Formula	Space group	System	Method	Remark	Result	measured
barium aluminum hafnium oxide (BaAl$_{2}$HfO$_{6}$)	P4/mmm	-	GW (G0W0@PBEsol)	-	computed direct gap E$_{g}$,dir 4.179 eV	-
NbVN2	P-6	+3% biaxial strain in the (0001) plane	DFT (PBE)	-	electronic density of states near the Fermi level (within about 0.4 eV) 0.216 states/eV per atom	-
scandium indium aluminum nitride (Sc$_{2}$InAlN$_{4}$)	R$\bar{3}$m	(0001) in-plane biaxial strain of +2.4%	PET-OMat-S+D3(BJ) (machine-learned potential)	-	energy difference ΔE with respect to the unstrained lattice 17.46 meV atom⁻¹; avg. in-plane stress (+ = tension) 10.41 GPa	-
hafnium cobalt nickel silicide (Hf$_{3}$Co$_{4}$Ni$_{2}$Si$_{6}$)	Fmmm	-	r2SCAN meta-GGA	doubtful: it includes the strain energy of another functional's geometry	energy relative to the F222 ordering -11.52 meV atom⁻¹	-
Na$_{2}$PtGeO$_{4}$	P$\bar{3}$m1	-	DFT (PBEsol)	-	formation energy from the elements -0.9 eV per atom	-
barium sulfide (BaS$_{2}$)	C2/c	-	DFT (PBE)	-	lattice constant a 9.312 Å; cell parameter along the b axis 4.808 Å; c-axis length 9.092 Å; calculated density 3.722 g/cm3; average nearest-neighbor distance 2.476 Å; interaxial angle β in the conventional cell 118.0 °	a = 9.299, b = 4.736, c = 8.993 Å (diffraction, on the paper's own axes), density 3.84 g/cm³ (YbS2 type, single crystal, X-ray density, X-ray diffraction)
tungsten molybdenum sulfide (WMo$_{2}$S$_{6}$)	Cm	(001) in-plane biaxial strain of +3%	PBE+D3(BJ)	-	orientationally averaged effective hole mass (harmonic average) 0.803 m_0; energy difference ΔE with respect to the unstrained lattice 25.48 meV atom⁻¹; avg. in-plane stress (+ = tension) 7.761 GPa	-
zirconium niobium oxide (ZrNb$_{3}$O$_{8}$)	Pmmm	-	DFT (PBEsol)	-	electronic density of states near the Fermi level (within about 0.4 eV) 0.492 states/eV per atom	-
intermetallic Nb$_{3}$W$_{4}$Mo	Cmm2	(001) in-plane biaxial strain of +2%	DFT (PBEsol)	-	electronic density of states near the Fermi level (within about 0.2 eV) 0.643 states/eV per atom	-
TiNb2CN2	P3m1	on the lattice of HfNb2CN2	SCAN	-	computed VBM–CBM gap 0.0 eV	-
In$_{3}$Se$_{2}$S	-	atomically thin sheet	DFT (PBE)	-	formation energy from the elements -0.5 eV per atom	-
In$_{2}$AlN$_{2}$As	P3m1	-	DFT-LDA	-	lowest zone-center optical phonon frequency (negative if imaginary) 28.44 1/cm	-